Calculated properties

Compound  Space group  System  Method  Remark  Result  experiment
Ti3HfN4  #65  +2% (001) biaxial strain  GGA-PBEsol  -  density of states within about 0.2 eV of the Fermi level 0.439 states/eV per atom; energy relative to the unstrained cell 13.44 meV/atom; mean in-plane stress, positive in tension 10.83 GPa  -
Cr4Na4PAs3  #25  +1.6% uniaxial strain parallel to [001]  GGA-PBEsol  -  longest distance from Na to its first shell of neighbours 3.648 Å; mean transverse strain -0.403 %  -
Rh  Fm-3m  -  AM05  -  density of states within about 0.2 eV of the Fermi level 1.408 states/eV per atom; mean Fermi velocity 5.752 10⁵ m/s; Drude plasma energy (mean over directions) 9.807 eV; resistivity times mean free path, ρλ (mean over directions) 3.296 10⁻¹⁶ Ω m²  plasma energy 4.16 eV (from infrared Drude fit, optical); Rh (Fm-3m): product of resistivity and mean free path 4.5 10⁻¹⁶ Ω m² (film, by Fuchs' model, Fuchs-Sondheimer fit of resistivity against thickness)
GeO2  #141  in the TiO2 lattice  GGA-PBEsol  -  mean distance to the nearest neighbour 1.922 Å; mean distance from the Ge site to its 6 nearest neighbours 1.937 Å  -
TiZrN2  P4/mmm  -  GGA-PBEsol  -  elastic constant C13 116.9 GPa; elastic constant C33 609.2 GPa; elastic constant C44 140.7 GPa; Poisson's ratio (Hill average) 0.236; longitudinal speed of sound in a polycrystal 8.888 km/s; transverse speed of sound in a polycrystal 5.223 km/s  -
CsCl-type FeCo  -  -1.2% (001) biaxial strain  MEAM (force field)  -  volume 11.6 Å³ per atom  unstrained FeCo (Pm-3m): volume 11.66 Å³/atom (diffraction)
WZn6O8  #225  -  LDA  doubtful  longitudinal speed of sound in a polycrystal 5.153 km/s; transverse speed of sound in a polycrystal 2.499 km/s; elastic Debye temperature 382.6 K  -
ZrHfO4  #115  -  PBE+rVV10L  -  volume 11.2 Å³ per atom  -
rock-salt GaN  -  -  r2SCAN+D3(BJ)  doubtful: it includes the strain energy of another functional's geometry  energy of formation -0.27 eV per atom  GaN (P63mc): formation enthalpy -37.7 kcal/mol (standard heat of formation extracted from N2 equilibrium pressure curve, equilibrium N2 pressure)
GaAl2ScO6  #146  -  MACE-MPA-0 (machine-learned potential)  -  bulk modulus 200 GPa  -
CoAl3  P4/mmm  +1.2% uniaxial strain along [100]  GGA-PBE  -  lattice constant c 7.450 Å; density 4.071 g/cm³; mean distance to the nearest neighbour 2.546 Å; shortest distance from Co to its first shell of neighbours 2.478 Å; longest distance from Co to its first shell of neighbours 2.787 Å; mean transverse strain -0.314 %  -
Bi7Br3  #12  under an applied pressure of 3 GPa  GGA-PBEsol  -  volume 29.5 Å³ per atom  -